First-principles data

| compound | symmetry | case | observed | theory | remark | result |
|---|---|---|---|---|---|---|
| orthorhombic Ni2CuIn | Pmmn | - | - | PET-OMat-S (machine-learned potential) | without LO-TO splitting | ω_max(Γ) 242 cm-1 |
| orthorhombic YLuTa2N4O2 | Fmm2 | same cell size and shape as LaLuTa2N4O2 | - | r²SCAN+rVV10 | - | lowest photon energy hν with α ≥ 10 μm⁻¹ 2.100 eV; reflectance (589 nm) 32.25 %; refractive index n (λ = 589 nm) 3.560; optical constant k at λ = 589 nm 0.474; refractive index n (λ = 193 nm) 2.055; optical constant k at λ = 193 nm 1.514 |
| tetragonal Ag2GaBSe4 | I-42m | - | - | SevenNet-0 (machine-learned potential) | - | volume 22.7 Å3/atom |
| M'-fergusonite erbium orthotantalate | - | - | - | PBEsol | - | maximum spin magnetic moment on a single atom 2.875 μ_B |
| tetragonal TaAg5Zn4 | P4/mmm | - | - | BEEF-vdW | - | density of states N(E) averaged over approximately EF ± 0.2 eV 0.382 states/eV per atom |
| tetragonal Y5OSe4 | I4/m | - | - | r2SCAN | - | volume 22.0 Å3/atom |
| orthorhombic Fe5CoAl2 | Pbam | - | - | LDA (VWN) | - | density of states N(E) averaged over approximately EF ± 0.4 eV 0.847 states/eV per atom; spin polarization near the Fermi level -39.49 %; maximum spin magnetic moment on a single atom 2.511 μ_B |
| ε-NbN | P63/mmc | at 1.5 GPa, started as P63/mmc | NbN (Fm-3m) at ambient pressure: volume 10.50 Å³/atom (diffraction) | vdW-DF2 | - | volume 11.6 Å3/atom |
| orthorhombic In4AlP2Sb3 | Imm2 | - | - | HSE06 | - | calculated band-gap energy 0.64 eV |
| LaNiO3 | Pm-3m | - | LaNiO3 (R-3c): band gap 0 eV (a metal, no gap) | HSE06 | - | calculated band-gap energy 0.00 eV |
| alpha-Sr2VO4 | I4/mmm | +0.75% biaxial strain in the (001) plane | - | HSE06 | - | net magnetic moment μ 0.14 μB per atom |
| BeGeN2 | I-42d | - | - | PBEsol | - | elastic stiffness c13 140.0 GPa; elastic stiffness c33 343.7 GPa; elastic stiffness c44 196.6 GPa; Poisson's ratio from the Hill-averaged bulk and shear moduli 0.210; speed of sound (longitudinal, polycrystalline) 8.951 km s⁻¹; polycrystalline shear wave velocity 5.422 km s⁻¹ |